CaMn2O4 in Ama2, #40 by r²SCAN+U+rVV10 -> largest atomic moment 3.30 μB, magnetisation 0.00 T, lead of parallel spins over the best other order -15.6 meV per magnetic atom [experiment: CaMn2O4 (orthorhombic, Pbcm): ordered moment = 3.6 μB (for Mn, 4.2 K)]
NiSeO3 in Pnma, #62 by PBE -> largest atomic moment 1.50 μB, magnetisation 0.00 T, lead of parallel spins over the best other order -67 meV per magnetic atom [experiment: ordered moment = 2.11 μB (for Ni, 2.3 K, neutron powder diffraction)]
CsCuF4 in I4/mcm, #140 by r2SCAN -> largest atomic moment 1.07 μB, magnetisation 0.00 T, lead of parallel spins over the best other order -275 meV per magnetic atom
Sr2CuTiO5 in P4/mmm, #123 by r2SCAN -> largest atomic moment 0.61 μB, magnetisation 0.00 T, lead of parallel spins over the best other order -33 meV per magnetic atom
GdI2 in P63/mmc, #194 by r²SCAN+rVV10 -> largest atomic moment 7.41 μB, magnetisation 0.00 T [experiment: saturation moment per atom = 2.44 μB (bulk)]
W2Cl6F in P42/mmc, #131 by r²SCAN+U -> largest atomic moment 1.50 μB, magnetisation 0.00 T, lead of parallel spins over the best other order -16.5 meV per magnetic atom
CoZrF6 in P-1, #2 by r²SCAN+U -> largest atomic moment 2.66 μB, magnetisation 0.00 T, lead of parallel spins over the best other order -1 meV per magnetic atom
Rb2MnCrO4 in I-4, #82 by r2SCAN -> largest atomic moment 3.82 μB, magnetisation 0.26 T
MnPt in P4/mmm by r2SCAN -> largest atomic moment 4.04 μB, magnetisation 0.00 T, size of the spin polarisation at Fermi level 0.0 %, lead of parallel spins over the best other order -184.8 meV per magnetic atom [experiment: ordered moment = 4.3 μB (tetragonal, for Mn, 290 K)]
Na2CrO3 in C2/m, #12 by r²SCAN+U -> largest atomic moment 1.72 μB, magnetisation 0.00 T, lead of parallel spins over the best other order -6 meV per magnetic atom
CoB in I41/amd, #141 by r2SCAN -> largest atomic moment 0.34 μB, magnetisation 0.23 T, size of the spin polarisation at Fermi level 26 %, lead of parallel spins over the best other order 6.6 meV per magnetic atom
MnNb3O6 in Immm by PBE -> largest atomic moment 4.12 μB, magnetisation 0.00 T, size of the spin polarisation at Fermi level 0.0 %, lead of parallel spins over the best other order -17 meV per magnetic atom
Cs2FeAs2 in Ibam by r2SCAN -> largest atomic moment 2.80 μB, magnetisation 0.00 T, size of the spin polarisation at Fermi level 0.0 %, lead of parallel spins over the best other order -203 meV per magnetic atom
TlCuNiF6 in F-43m, #216 by r²SCAN+U -> largest atomic moment 1.65 μB, magnetisation 0.00 T, size of the spin polarisation at Fermi level 81 %
MnCr2O5 in P-1, #2 by PBE+U -> largest atomic moment 3.36 μB, magnetisation 1.25 T, size of the spin polarisation at Fermi level 100 %, lead of parallel spins over the best other order 13 meV per magnetic atom
NaMn2O3 in Immm, #71 by r2SCAN -> largest atomic moment 3.65 μB, magnetisation 0.00 T, size of the spin polarisation at Fermi level 0.0 %, lead of parallel spins over the best other order -73 meV per magnetic atom